formula, symmetry, system, method, result, observed
ThNI, P4/nmm, -, rev-vdW-DF2, D_calc 7.967 g/cc; mean distance to the closest neighbouring atom 2.735 Å; unit-cell parameter a 4.108 Å; c-axis lattice parameter 9.212 Å; mean distance d_avg of the 4 nearest atoms from the Th site 2.350 Å, "a = 4.107, c = 9.242 Å"
orthorhombic ordered TiCoSi0.5Ge0.5, Pmc2_1, "ordering with Pmc21 symmetry, 67% of pairs unlike", HSE, DOS within ~0.4 eV of EF 0.500 states/eV per atom, -
tetragonal In3N2As, I-4m2, -, MACE-MPA-0 (machine-learned potential), cell volume per atom 19.8 A^3/atom, -
Ni2SnSb, P-6m2, +0.75% biaxial strain in the (11-20) plane, PET-OMat-S (machine-learned potential), cell volume per atom 17.5 A^3/atom, -
monoclinic intermetallic Co3RuAg6Cu6, Pm, "ε_[100] = +1%, uniaxial", PET-OMat-S (machine-learned potential), cell volume per atom 14.2 A^3/atom, -
V2MoTiN4, P-6m2, on the lattice of V2MoCrN4, MACE-MPA-0 (machine-learned potential), bulk elastic modulus 425 GPa, -
monoclinic intermetallic Pd4Cu5, C2/m, -, r²SCAN, cell volume per atom 13.2 A^3/atom, -
monoclinic Sn4Se3SC4N4F4, Pm, +1.5% (001) biaxial strain, r²SCAN+rVV10, maximum first-shell bond length around fluorine 2.574 Å; εzz (z normal to the (001) plane) -2.097 %, -